| Crystal | Symmetry | measured | Theory | Average volume per atom [Å^3/atom] |
|---|---|---|---|---|
| CsAgCl2 | P4/nmm | CsAgCl2 (Cmcm): volume = 29.84 Å³/atom (diffraction) | PBE | 32.9 |
| Ti2N2FBr | Pmm2 | - | PBE+D3(BJ) | 14.8 |
| ordered Si$_{0.5}$Sn$_{0.375}$Ge$_{0.125}$ | Pm, monoclinic | - | PBE | 26.3 |
| In2GaAs3 | Cm | - | r2SCAN | 26.5 |
| orthorhombic WMoP2I2 | Pmc21, #26 | - | optB88-vdW | 23.9 |
| HgIn | R-3m | volume = 24.34 Å³/atom (diffraction) | PBE | 27.0 |
| Zn$_2$SrPSb | P3m1, trigonal | - | revPBE | 25.3 |
| Pd | - | volume = 14.71 Å³/atom (diffraction) | EAM (force field) | 14.7 |